Ti2LaKO6 in C2/m, No. 12 | SevenNet-0 (machine-learned potential) | atomic volume: 17.3 Å^3/atom
BaLa2Co in R3m | r²SCAN | atomic volume: 37.3 Å^3/atom
BaFeSO6 in P312 | r²SCAN+rVV10 | atomic volume: 12.4 Å^3/atom
SrSnO3 in R-3 | r²SCAN | atomic volume: 14.7 Å^3/atom [expt.: SrSnO3 (Pnma): volume 13.13 Å³/atom (diffraction)]
Hg2MgSSe2 in Cmc21, No. 36 | r²SCAN | atomic volume: 27.1 Å^3/atom
WSi in P4/nmm, No. 129 | LAK | atomic volume: 14.3 Å^3/atom
spinel zinc silicate | AM05 | atomic volume: 9.7 Å^3/atom [expt.: Zn2SiO4 (R-3): volume 12.52 Å³/atom (diffraction)]
In2GaAl2Sb5 in R3m, at 2 GPa | HSE12 | atomic volume: 30.2 Å^3/atom
Al7As2Sb5 in R3m, No. 160 | r²SCAN | atomic volume: 27.5 Å^3/atom
ZrGa2-type Al2Ti, biaxially strained by -2% in the (100) plane | r²SCAN | atomic volume: 15.3 Å^3/atom [expt.: unstrained Al2Ti (Cmmm): volume 16.09 Å³/atom (diffraction)]
KScSTe in R3m | PET-MAD-S 1.6 (machine-learned potential) | atomic volume: 27.4 Å^3/atom
SrIrGe3 in Fmm2 | optB88-vdW | atomic volume: 21.4 Å^3/atom
MgZnSi2Sb3P in P1, +1.6% uniaxial strain along [001] | PBEsol | atomic volume: 26.1 Å^3/atom
aluminum phosphate in P2/c, No. 13 | HSE06 | atomic volume: 7.9 Å^3/atom [expt.: AlPO4 (P3221): volume 12.88 Å³/atom (298 K, diffraction)]
NbRuMo4 in P3m1 | r²SCAN+SOC | atomic volume: 15.7 Å^3/atom
Hg5CdS4Te2 in P3m1, No. 156 | WC | atomic volume: 28.5 Å^3/atom